According to DFT (LDA), ZrTe2 (P-3m1) has a D(E) averaged from about 0.2 eV below to about 0.2 eV above EF of 0.336 states/eV per atom and a ⟨vF⟩ of 5.548 10⁵ m/s.

According to DFT-PBE, ordered Zr0.5Ti0.5Si (Pmn21, orthorhombic) (biaxial ε∥ = -0.8%, (001) plane) has a D(E) averaged from about 0.2 eV below to about 0.2 eV above EF of 0.304 states/eV per atom, a strain-induced change in total energy of 2.216 meV per atom and a mean in-plane normal stress in the tension-positive convention of -2.556 GPa.

According to DFT-PBEsol, Bi3Pt2Sb (P21, monoclinic) has a formation enthalpy of -0.30 eV/atom.

At the r²SCAN+D3(BJ) level, NbBr4 (niobium tetrabromide) (C2/m, monoclinic) (biaxial ε∥ = +4.5%, (100) plane) shows a first-shell Br bond distance (max.) of 2.739 Å and a lattice strain perpendicular to the (100) planes of -4.678 %.

At the DFT-PBEsol level, In (Im-3m) (-2% uniaxial strain along [111]) shows a V/N of 25.9 Å3/atom. In the lab, unstrained In (I4/mmm) shows a volume of 26.14 Å³/atom (diffraction).

According to HSE06@PBE, Ga2B2N3P (Pmm2) (at 2 GPa) has a calculated lowest direct band-gap energy E_dir of 2.856 eV.

At the MACE-MPA-0 (machine-learned potential) level, BAl2AsSb2 (Cm, monoclinic) shows a shear modulus (VRH average) of 27.83 GPa, a Hill Young's modulus EH of 73.54 GPa, a νH of 0.321, an empirically estimated Vickers hardness of 4.202 GPa, a vL (polycrystal) of 4.837 km/s and a polycrystalline transverse sound velocity of 2.482 km/s.

At the DFT-PBEsol level, Bi6YNa (P4/mmm, tetragonal) (biaxial ε∥ = -3%, (001) plane) shows a V/N of 28.4 Å3/atom.

According to SevenNet-0 (machine-learned potential), YNi4Al (P-6m2) has a V/N of 14.2 Å3/atom.

At the DFT (LDA) level, Zr3Si3N8 (R3) shows a directionally averaged hole effective mass (harmonic mean) of 1.437 m₀.

At the PET-MAD-S 1.6 (machine-learned potential) level, AlIn2P2Sb (Imm2, orthorhombic) shows a shear modulus (VRH average) of 28.60 GPa, a Hill Young's modulus EH of 73.97 GPa, a νH of 0.293, an empirically estimated Vickers hardness of 4.318 GPa, a vL (polycrystal) of 4.631 km/s and a polycrystalline transverse sound velocity of 2.505 km/s.

According to EAM (force field), CoPt2Fe9 (P4/mmm, tetragonal) (remark: without LO-TO splitting) has a highest optical phonon frequency at Γ of 323 cm⁻¹.

According to r²SCAN+rVV10, PAsO4 (Pnma, orthorhombic) (biaxial ε∥ = -2.4%, (001) plane) has a V/N of 12.2 Å3/atom. In experiments on unstrained PAsO4 (Pnma), the volume is 12.71 Å³/atom (diffraction).

At the DFT-PBE level, Zn3Mg2S4Se (R3m, rhombohedral) (uniaxial [11-20] strain of +4.5%) shows a mean strain normal to the load axis of -1.395 %.

At the DFT-r2SCAN level, ordered Si0.5Ge0.5 (P3m1, trigonal) (uniaxial [0001] strain of -1%) shows a V/N of 21.3 Å3/atom.

At the DFT-PBE level, SnCdSeTe (P3m1, trigonal) (at the lattice parameters of CdZnSeTe) shows an average nearest-neighbour interatomic distance of 2.597 Å and a ⟨dNN⟩ (Sn site, 4-fold coordination) of 2.722 Å.

According to DFT-PBEsol, Al2GaAs3 (Imm2, orthorhombic) (remark: doubtful) has an electron band mass of 0.08 m₀.

According to SevenNet-l3i5 (machine-learned potential), simple cubic tin has a V/N of 29.5 Å3/atom. When Sn (I41/amd) is measured, the volume is 27.05 Å³/atom (diffraction).

According to DFT-PBE, Cu2Zn (I4/mmm, tetragonal) (remark: doubtful) has a ⟨vF⟩ of 11.78 10⁵ m/s.

At the MACE-MPA-0 (machine-learned potential) level, VTi3O8 (Cm, monoclinic) shows a V/N of 12.2 Å3/atom.

According to GW (G0W0 from PBE), ordered Ge0.5Si0.5O2 (Cmmm, orthorhombic) has a calculated electronic band gap of 5.57 eV.

According to PBE+D3, zinc-blende gallium antimonide (F-43m, cubic) (uniaxial [001] strain of -1.6%) has a V/N of 29.2 Å3/atom.

According to DFT-PBE, In7P5As2 (R3m, rhombohedral) (+1.5% biaxial strain parallel to (0001), zero out-of-plane strain) has an average nearest-neighbour interatomic distance of 2.614 Å, a shortest bond length from As to its first coordination sphere of 2.666 Å and a first-shell As bond distance (max.) of 2.691 Å.

At the DFT (LDA) level, NaBiS2 (sodium bismuth sulfide) (I41/amd, tetragonal) shows a V/N of 22.1 Å3/atom.